Simulation summary

We ran r2SCAN meta-GGA on NbSi2C3 in P3m1 and found that its lattice constant a is 3.157 Å, its c is 16.10 Å, its ρ is 4.423 g/cm^3, its mean nearest-neighbour distance is 1.938 Å, its minimum distance from C to its nearest neighbors is 1.889 Å and its distance from carbon to the furthest atom in its first coordination sphere is 2.077 Å.
We ran HSE06+D3 on body-centered cubic sulfur hexafluoride (remark: doubtful: two programs disagree under rev-vdW-DF2) and found that its lattice constant a is 5.768 Å. As measured, SF6 (Im-3m) has a = 5.89 Å (190 K, neutron powder diffraction).
We ran r2SCAN meta-GGA on Sc₂HfZr₃Zn₆ in I4mm (-2% biaxial strain parallel to (001)) and found that its lattice constant a is 4.574 Å, its c is 20.70 Å, its ρ is 7.163 g/cm^3, its mean nearest-neighbour distance is 2.845 Å, its minimum distance from Zr to its nearest neighbors is 2.858 Å and its distance from zirconium to the furthest atom in its first coordination sphere is 2.906 Å.
We ran r2SCAN meta-GGA on V₃Cr₄ in R3̄ (+0.5% uniaxial strain parallel to [0001]) and found that its lattice constant a is 10.76 Å, its c is 5.020 Å, its ρ is 7.138 g/cm^3, its mean nearest-neighbour distance is 2.477 Å, its minimum distance from Cr to its nearest neighbors is 2.471 Å and its distance from chromium to the furthest atom in its first coordination sphere is 2.519 Å.
When Cr₃Fe₅ in Cmmm is calculated with DFT (PBEsol) (remark: doubtful), the lattice constant a is 6.946 Å, the unit cell dimension b is 6.958 Å, the c is 3.469 Å, the ρ is 8.621 g/cm^3, the mean nearest-neighbour distance is 2.440 Å and the minimum distance from Cr to its nearest neighbors is 2.429 Å.
We ran r2SCAN meta-GGA on Ca₂In in Cmcm (at 4.5 gigapascals) (remark: doubtful: the cell's symmetry or starting geometry may have kept it from a lower structure) and found that its lattice constant a is 3.624 Å, its unit cell dimension b is 17.95 Å, its c is 5.304 Å, its ρ is 3.754 g/cm^3, its mean nearest-neighbour distance is 3.215 Å and its minimum distance from In to its nearest neighbors is 3.205 Å.
We ran r2SCAN meta-GGA on Sr₂AuZn₂Sb₃ in P6₃/mmc (at 0.5 gigapascals) and found that its lattice constant a is 4.611 Å, its c is 24.00 Å, its ρ is 6.525 g/cm^3, its mean nearest-neighbour distance is 2.880 Å and its average nearest-neighbor distance at the 3-coordinate Au site is 2.662 Å.
When C₁₀H₆Cl₂N₂S₂ in P1̄ (at 3 gigapascals) is calculated with HSE06+D3, the lattice constant a is 5.811 Å, the unit cell dimension b is 6.974 Å, the c is 12.24 Å, the ρ is 1.992 g/cm^3, the mean nearest-neighbour distance is 1.294 Å and the minimum distance from N to its nearest neighbors is 1.291 Å.
When TaMoN2 in P-3m1 is calculated with r2SCAN meta-GGA, the lattice constant a is 2.886 Å, the c is 17.32 Å, the ρ is 12.16 g/cm^3 and the mean nearest-neighbour distance is 2.195 Å.
We ran r2SCAN meta-GGA on CrIr₃ in Pm3̄m (+1.5% uniaxial strain parallel to [111]) and found that its lattice constant a is 3.819 Å, its ρ is 18.74 g/cm^3, its mean nearest-neighbour distance is 2.685 Å, its minimum distance from Ir to its nearest neighbors is 2.685 Å, its distance from iridium to the furthest atom in its first coordination sphere is 2.716 Å and its average strain perpendicular to the loading direction is -0.232 %. When unstrained CrIr3 (α', ordered Cu3Au type, Pm-3m) is measured, a = 3.801 Å.
When TaW₃S₄Se₄ in Imm2 is calculated with r2SCAN+D3(BJ), the lattice constant a is 3.273 Å, the unit cell dimension b is 25.41 Å, the c is 5.664 Å, the ρ is 8.296 g/cm^3, the mean nearest-neighbour distance is 2.456 Å and the minimum distance from S to its nearest neighbors is 2.409 Å.
When C6F8O4 in P-1 (at 6 GPa) is calculated with rVV10, the lattice constant a is 4.168 Å, the unit cell dimension b is 4.734 Å, the c is 8.992 Å, the ρ is 2.769 g/cm^3, the mean nearest-neighbour distance is 1.315 Å and the minimum distance from C to its nearest neighbors is 1.201 Å.
When MgZn6S6Se in R3m (at 1.5 GPa) is calculated with HSE06 hybrid DFT, the lattice constant a is 3.859 Å, the c is 66.31 Å, the ρ is 4.007 g/cm^3, the mean nearest-neighbour distance is 2.347 Å, the minimum distance from Mg to its nearest neighbors is 2.390 Å and the distance from magnesium to the furthest atom in its first coordination sphere is 2.436 Å.
When CrNi₂Al₃ in P4/mmm is calculated with r2SCAN meta-GGA (remark: not the ground state), the lattice constant a is 2.888 Å, the c is 8.983 Å, the ρ is 5.548 g/cm^3, the mean nearest-neighbour distance is 2.511 Å, the minimum distance from Cr to its nearest neighbors is 2.624 Å and the distance from chromium to the furthest atom in its first coordination sphere is 3.072 Å.
When CdMnTe₂ in Cm (-1% biaxial strain parallel to (001)) is calculated with r2SCAN meta-GGA, the lattice constant a is 7.784 Å, the unit cell dimension b is 4.530 Å, the c is 7.927 Å, the ρ is 5.311 g/cm^3, the mean nearest-neighbour distance is 2.754 Å and the minimum distance from Te to its nearest neighbors is 2.734 Å.
We ran r2SCAN meta-GGA on TiTa₃B₄ in Pmm2 (+1.2% uniaxial strain parallel to [001]) and found that its lattice constant a is 3.120 Å, its unit cell dimension b is 3.263 Å, its c is 8.767 Å, its ρ is 11.80 g/cm^3, its mean nearest-neighbour distance is 2.123 Å and its minimum distance from Ta to its nearest neighbors is 2.386 Å.
We ran r2SCAN meta-GGA on HgZnSeTe in Pmn2₁ (+0.5% uniaxial strain parallel to [100]) and found that its lattice constant a is 4.320 Å, its unit cell dimension b is 8.751 Å, its c is 6.055 Å, its ρ is 6.855 g/cm^3, its mean nearest-neighbour distance is 2.569 Å and its minimum distance from Hg to its nearest neighbors is 2.687 Å.
We ran r2SCAN meta-GGA on CaFeNiSi₂ in I4̄m2 and found that its lattice constant a is 3.885 Å, its c is 9.920 Å, its ρ is 4.676 g/cm^3, its mean nearest-neighbour distance is 2.425 Å, its minimum distance from Si to its nearest neighbors is 2.270 Å and its distance from silicon to the furthest atom in its first coordination sphere is 2.609 Å.
We ran r2SCAN meta-GGA on SrPd₄O₈ in R3̄m and found that its lattice constant a is 6.200 Å, its c is 17.70 Å, its ρ is 5.420 g/cm^3, its mean nearest-neighbour distance is 2.081 Å, its minimum distance from Pd to its nearest neighbors is 2.026 Å and its distance from palladium to the furthest atom in its first coordination sphere is 2.142 Å.
When Pt₃Ni₄Ge₄ in P3m1 is calculated with r2SCAN meta-GGA, the lattice constant a is 3.956 Å, the c is 11.50 Å, the ρ is 11.83 g/cm^3 and the mean nearest-neighbour distance is 2.405 Å.
When PdSn3 in Pmmn (+0.5% biaxial strain in the (001) plane) is calculated with r2SCAN meta-GGA, the lattice constant a is 3.542 Å, the unit cell dimension b is 6.042 Å, the c is 8.786 Å, the ρ is 8.169 g/cm^3, the mean nearest-neighbour distance is 2.781 Å and the minimum distance from Pd to its nearest neighbors is 2.758 Å.
We ran DFT (PBEsol) on Rh₄Fe in R3̄m (at 8 gigapascals) and found that its lattice constant a is 2.632 Å, its c is 31.91 Å, its ρ is 12.17 g/cm^3, its mean nearest-neighbour distance is 2.576 Å, its minimum distance from Rh to its nearest neighbors is 2.539 Å and its distance from rhodium to the furthest atom in its first coordination sphere is 2.677 Å.
When Al₈C₂S₇O in Cm is calculated with HSE06 hybrid DFT, the lattice constant a is 9.970 Å, the unit cell dimension b is 6.671 Å, the c is 10.08 Å, the ρ is 2.385 g/cm^3, the mean nearest-neighbour distance is 2.056 Å and the β (conventional cell) is 94.43 °.
We ran DFT (PBEsol) on TiPt2CoGe2 in P-6m2 (at 3 GPa) and found that its lattice constant a is 4.286 Å, its c is 5.276 Å, its ρ is 12.71 g/cm^3, its mean nearest-neighbour distance is 2.527 Å, its minimum distance from Co to its nearest neighbors is 2.475 Å and its distance from cobalt to the furthest atom in its first coordination sphere is 2.803 Å.
We ran DFT (PBEsol) on V₃Nb₃Ge₂Si in P6̄2m (at 10 gigapascals) and found that its lattice constant a is 6.679 Å, its c is 3.306 Å, its ρ is 7.866 g/cm^3, its mean nearest-neighbour distance is 2.491 Å, its minimum distance from V to its nearest neighbors is 2.369 Å and its distance from vanadium to the furthest atom in its first coordination sphere is 2.938 Å.
We ran r2SCAN meta-GGA on AgGaTe2 in Amm2 (-0.8% uniaxial strain along [010]) and found that its lattice constant a is 8.944 Å, its unit cell dimension b is 8.763 Å, its c is 12.70 Å, its ρ is 5.777 g/cm^3, its mean nearest-neighbour distance is 2.661 Å and its minimum distance from Ga to its nearest neighbors is 2.612 Å. Experiment gives unstrained AgGaTe2 (chalcopyrite, I-42d) a density of 6.05 g/cm³ (X-ray).
We ran r2SCAN meta-GGA on Sc₂PtCu₂ in I4/mmm (-2.4% uniaxial strain parallel to [110]) and found that its lattice constant a is 3.287 Å, its c is 14.67 Å, its ρ is 8.641 g/cm^3, its mean nearest-neighbour distance is 2.655 Å, its minimum distance from Pt to its nearest neighbors is 2.785 Å and its distance from platinum to the furthest atom in its first coordination sphere is 3.287 Å.
When Ga₄Al₂P₃As₃ in Pm (+1.2% uniaxial strain parallel to [100]) is calculated with r2SCAN meta-GGA, the lattice constant a is 6.894 Å, the unit cell dimension b is 3.923 Å, the c is 9.615 Å, the ρ is 4.154 g/cm^3, the mean nearest-neighbour distance is 2.396 Å and the minimum distance from As to its nearest neighbors is 2.430 Å.
We ran HSE06+D3 on TiSeS₄ in P2/m (-3.6% biaxial strain parallel to (100)) and found that its lattice constant a is 5.931 Å, its unit cell dimension b is 3.323 Å, its c is 5.863 Å, its ρ is 3.665 g/cm^3, its mean nearest-neighbour distance is 2.392 Å and its minimum distance from Se to its nearest neighbors is 2.414 Å.
When C₁₀H₉N₃ in P1̄ (at 1 gigapascals) is calculated with HSE06+D3, the lattice constant a is 7.474 Å, the unit cell dimension b is 7.820 Å, the c is 8.193 Å, the ρ is 1.392 g/cm^3, the mean nearest-neighbour distance is 1.149 Å and the minimum distance from N to its nearest neighbors is 1.157 Å. As measured, C10H9N3 (P-1) has a = 8.008, b = 8.161, c = 8.197 Å (single crystal, 200 K, single-crystal X-ray diffraction, on the paper's own axes).
When PtP in R3̄m is calculated with r2SCAN meta-GGA, the lattice constant a is 3.932 Å, the c is 14.77 Å, the ρ is 11.39 g/cm^3, the mean nearest-neighbour distance is 2.367 Å, the minimum distance from P to its nearest neighbors is 2.367 Å and the distance from phosphorus to the furthest atom in its first coordination sphere is 2.492 Å.
We ran r2SCAN meta-GGA on Os2Sb2TeS in P-1 (-3.6% uniaxial strain along [010]) and found that its lattice constant a is 6.436 Å, its unit cell dimension b is 6.243 Å, its c is 6.505 Å, its ρ is 10.71 g/cm^3, its mean nearest-neighbour distance is 2.496 Å and its minimum distance from Os to its nearest neighbors is 2.349 Å.